First-principles data

When cubic TiNbRu2 [Fm-3m] (P = 5 GPa) is calculated with DFT-PBE (remark: without LO-TO splitting), the highest optical phonon frequency at Γ is 225 cm⁻¹. When monoclinic Tl2ZnBr4 [P21] is calculated with DFT-PBE, the lowest optical phonon frequency at Γ (imaginary shown as negative) is 23.65 cm⁻¹. When CoCuSi4 [R-3m] (+1.5% biaxial strain in the (0001) plane) is calculated with DFT-PBEsol, the strain component in the direction normal to (0001) is -1.187 %. When monoclinic Mn3Fe4CdO12 [C2/m] is calculated with PBE+U, the mean atomic volume is 10.6 Å³/atom. We ran MACE-MPA-0+D3(BJ) (machine-learned potential) on W4S5Se3 [P3m1] (-1% biaxial strain in the (0001) plane) and found that its elastic strain energy is 2.924 meV atom⁻¹ and its mean in-plane stress (negative in compression) is -2.635 GPa. We ran DFT-PBEsol on tetragonal TiMoCr2C2 [P4mm] and found that its E_form is -0.35 eV/atom. When hexagonal La7Ni3 [P63mc] is calculated with DFT-PBE, the cell length a is 10.11 angstrom, the c is 6.490 angstrom, the volumetric mass density is 6.633 g/cm³, the ⟨d_NN⟩ is 2.883 angstrom, the shortest La nearest-neighbour distance is 2.853 angstrom and the longest La–X distance (X = first-shell neighbor) is 3.091 angstrom. In experiments on it, a = 10.143, c = 6.468 Å (polycrystal, 295 K, powder X-ray diffraction). We ran SevenNet-0 (machine-learned potential) on trigonal RuCoNiAl6 [P3m1] and found that its E_form is -0.43 eV/atom. When CuAu-ordered Al0.5In0.5As is calculated with GW (G₀W₀@PBE), the computed bandgap energy is 1.20 eV. When alpha-iron is calculated with DFT-PBE, the magnetization M is 2.16 Bohr magnetons per atom. Experiment gives it a saturation moment per atom of 2.2 μB (bulk). We ran PET-MAD-S 1.6 (machine-learned potential) on HfZr2TiN4 [Pmm2] (-1.5% uniaxial strain along [100]) and found that its elastic strain energy is 2.424 meV atom⁻¹ and its longitudinal stress in uniaxial tension (+) or compression (−) is -4.542 GPa. When wurtzite ZnS [P63mc] is calculated with Stillinger-Weber (force field), the C44 is 20.39 GPa, the Poisson's ratio (Hill) is 0.372, the aggregate compressional wave velocity V_P is 5.163 km s⁻¹, the S-wave velocity of the polycrystalline material is 2.330 km s⁻¹ and the θ_D from the mean sound velocity is 289.4 K. In the lab, ZnS (P63mc) shows a C44 of 28.6 GPa and a Poisson's ratio of 0.31 (single crystal). In the lab, ZnS (F-43m) shows a longitudinal speed of sound of 5.398 km/s (295 K, Voigt-Reuss-Hill average of measured elastic constants). In the lab, ZnS (phase not stated) shows a Debye temperature of 315 K (calorimetric, low-temperature limit). In the lab, ZnS (sphalerite, F-43m) shows a transverse speed of sound of 2.56 km/s. When monoclinic LaLuAl2O6 [Pm] is calculated with DFT-PBEsol, the computed bandgap energy is 2.14 eV. When trigonal SnPtS4 [P3m1] is calculated with GLLB-SC, the m_e* is 0.56 m_e. We ran r²SCAN+rVV10 on BaAl2B2O7 [R32] and found that its computed bandgap energy is 5.12 eV. As measured, BaAl2B2O7 (R32) has an optical gap of 6.19 eV. We ran PET-OMAD-S (machine-learned potential) on tetragonal tin antimonide [P4/mmm] (+0.75% strain applied along the [110] axis) (remark: without LO-TO splitting) and found that its highest optical phonon frequency at Γ is 122 cm⁻¹. We ran DFT-r2SCAN on tetragonal yttrium tantalate [P-4m2] (remark: doubtful: it includes the strain energy of another functional's geometry) and found that its E_form is -3.36 eV/atom. Experimentally, YTaO4 (M' monoclinic, P2/c) has a formation enthalpy of -2067 kJ/mol (powder, 298 K, oxide melt solution calorimetry with literature oxide enthalpies). We ran GLLB-SC on rhombohedral ordered Cd0.5Zn0.5Te [R3m] (+1% strain applied along the [11-20] axis) and found that its m_e* is 0.08 m_e. When KMgNiO6I [P312] (+2.4% biaxial strain in the (0001) plane) is calculated with DFT-r2SCAN, the strain component in the direction normal to (0001) is -0.490 %. We ran DFT-PBEsol on β-silicon nitride (+2% strain applied along the [0001] axis) and found that its low-frequency dielectric constant is 8.3. When unstrained Si3N4 (P63/m) is measured, the static permittivity is 7.9 (ceramic, hot-pressed, at 10 GHz). When SnGe5N8 [R-3m] (-1.6% biaxial strain in the (11-20) plane) is calculated with MACE-MPA-0 (machine-learned potential), the mean atomic volume is 10.6 Å³/atom. When YSc2InN4 [I-4m2] (+1% biaxial strain in the (001) plane) is calculated with DFT-PBE, the lowest optical phonon frequency at Γ (imaginary shown as negative) is 104.2 cm⁻¹. We ran rigid-ion Morse (force field) on monoclinic ordered Zr0.25Ti0.75O2 [P2/m] (-3% (100) biaxial strain) and found that its elastic strain energy is 24.34 meV atom⁻¹ and its mean in-plane stress (negative in compression) is -12.03 GPa. When cubic ScNaSn [F-43m] is calculated with DFT-PBEsol, the lowest optical phonon frequency at Γ (imaginary shown as negative) is 112.4 cm⁻¹.